## Zn2Cl3Br in P3m1
PET-MAD-S 1.6+D3(BJ) (machine-learned potential) results
elastic constant C44: 6.58 GPa

## Sr2AlTaO6 in C2/m, ε_[010] = +1.5%, uniaxial
DFT-PBEsol results
lattice constant a: 9.502 Å
lattice constant b: 5.587 Å
lattice constant c: 5.491 Å
density: 6.688 g/cm³
mean distance to the nearest neighbour: 2.083 Å
shortest distance from Ta to its first shell of neighbours: 1.977 Å

## BaSnO2S in P4/mmm
PBE+D3 results
theoretical band gap: 0.00 eV

## Co2Cu3Al3 in P-6m2, on the lattice of Ir2Cu3Al3
DFT-PBEsol results
density of states within about 0.2 eV of the Fermi level: 0.729 states/eV per atom
largest spin moment on one atom: 0.000 μB

## CdCl2-type CoCl2 in R-3m, uniaxial ε_[11-20] = +1.6%, ε_⊥ = 0
hybrid DFT (HSE06) results
magnetic moment: 1.00 μB/atom

## Co2RuPd2Si5 in P4mm
DFT (LDA) results
density of states within about 0.2 eV of the Fermi level: 0.524 states/eV per atom

## In5AlP6 in P3m1
DFT-PBE results
hole mass (harmonic mean over directions): 0.182 m_e

## HfZr2N3 in I4/mmm
DFT-PBE results
density of states within about 0.2 eV of the Fermi level: 0.317 states/eV per atom
Drude plasma energy (mean over directions): 7.315 eV
Drude plasma energy (in the basal plane): 8.128 eV
Drude plasma energy (along c): 5.327 eV
resistivity times mean free path, ρλ (mean over directions): 8.321 10⁻¹⁶ Ω m²
resistivity times mean free path, ρλ (in the basal plane): 7.091 10⁻¹⁶ Ω m²

## Hg4SSeTe2 in P3m1
Stillinger-Weber (force field) results
elastic constant C44: 15.23 GPa
Poisson's ratio (Hill average): 0.350
longitudinal speed of sound in a polycrystal: 2.946 km/s
transverse speed of sound in a polycrystal: 1.415 km/s
elastic Debye temperature: 152.6 K

## Hf6CoBi2 in P-62m, -3% biaxial strain in the (0001) plane
PET-OMAD-S (machine-learned potential) results
energy relative to the unstrained cell: 19.03 meV/atom
mean in-plane stress, positive in tension: -4.839 GPa

## Y2ScAlN4 in R-3m, (10-10) plane strained biaxially by +1%
hybrid DFT (HSE06) results
theoretical band gap: 1.32 eV

## TaWTe4 in P-6m2, -3% biaxial strain parallel to (0001), zero out-of-plane strain
rev-vdW-DF2 results
remark: doubtful
energy relative to the unstrained cell: 24.21 meV/atom

## HfV4S5Se5 in P3m1
vdW-DF-cx results
theoretical band gap: 0.00 eV

## In in Pm-3m
DFT-PBE results
remark: doubtful
density: 6.595 g/cm³
mean distance to the nearest neighbour: 3.069 Å
mean distance from the In site to its 6 nearest neighbours: 3.069 Å
expt.: In (face-centred tetragonal, I4/mmm): density = 7.29 g/cm³ (293 K, X-ray diffraction)

## MgNi2Zn in Fm-3m, fixed MgNi2Sn cell
WC results
density of states within about 0.2 eV of the Fermi level: 0.652 states/eV per atom
mean Fermi velocity: 4.374 10⁵ m/s
largest spin moment on one atom: 0.000 μB

## CdHg2Te3 in Imm2, +2.4% biaxial strain parallel to (001), zero out-of-plane strain
Stillinger-Weber (force field) results
energy relative to the unstrained cell: 10.87 meV/atom
mean in-plane stress, positive in tension: 2.055 GPa

## Ge3Si2C in Imm2, ε_[001] = +1.5%, uniaxial
GFN1-xTB (tight binding) results
volume: 19.2 Å³/atom

## Ag4TiS4 in I-42m
MACE-MPA-0 (machine-learned potential) results
volume: 22.7 Å³/atom

## VSe2, sheet
DFT-PBEsol results
lattice constant a: 3.263 Å
mean distance to the nearest neighbour: 2.462 Å
height between the outermost atoms: 3.170 Å

## Ag
DFT-PBE results
volume: 17.8 Å³/atom
expt.: volume = 17.05 Å³/atom (293 K, diffraction)

## monoclinic WP2, (010) plane strained biaxially by +0.5%
SevenNet-0 (machine-learned potential) results
volume: 14.9 Å³/atom
expt.: unstrained WP2 (C2/m): volume = 14.60 Å³/atom (diffraction)

## Ag2Cu2Al in R3m, (0001) plane strained biaxially by -1.6%
PET-OMAD-S (machine-learned potential) results
energy relative to the unstrained cell: 4.164 meV/atom
mean in-plane stress, positive in tension: -3.154 GPa

## Sn2C3Si3 in R3m
DFT-PBEsol results
volume: 16.6 Å³/atom

## Bi2Se3, two-dimensional structure
PBEsol+D3 results
formation energy: -0.31 eV/atom

## cubic BaZrO3 in Pm-3m, at a pressure of 1.5 GPa
HSE03 results
theoretical smallest direct gap: 4.726 eV
expt.: BaZrO3 (cubic perovskite, Pm-3m) at ambient pressure: smallest direct gap = 5.3 eV (Gamma-Gamma)

## NbPBr in P-6m2, (0001) plane strained biaxially by -0.5%
PBE+D3(BJ) results
density of states within about 0.4 eV of the Fermi level: 0.669 states/eV per atom
energy relative to the unstrained cell: 0.541 meV/atom
mean in-plane stress, positive in tension: -0.849 GPa

## SrCaTi2O6 in P4/mmm
DFT-PBEsol results
volume: 11.6 Å³/atom

## IrMoO5 in Amm2, (001) plane strained biaxially by +3.6%
DFT (r2SCAN) results
lattice constant a: 3.897 Å
lattice constant b: 4.066 Å
lattice constant c: 12.21 Å
density: 6.318 g/cm³
mean distance to the nearest neighbour: 1.919 Å
shortest distance from O to its first shell of neighbours: 1.767 Å

## InAlPSb in Pmm2
DFT-PBE results
formation energy: -0.21 eV/atom

## HfZrTi2Si4 in Pm
vdW-DF results
density of states within about 0.2 eV of the Fermi level: 0.306 states/eV per atom

## TaNb5As2P4 in Imm2
rev-vdW-DF2 results
theoretical band gap: 0.00 eV

## TaW2 in Fmmm, +1.5% uniaxial strain along [010], other dimensions held
DFT-PBE results
mean distance to the nearest neighbour: 2.755 Å
shortest distance from Ta to its first shell of neighbours: 2.811 Å
longest distance from Ta to its first shell of neighbours: 2.827 Å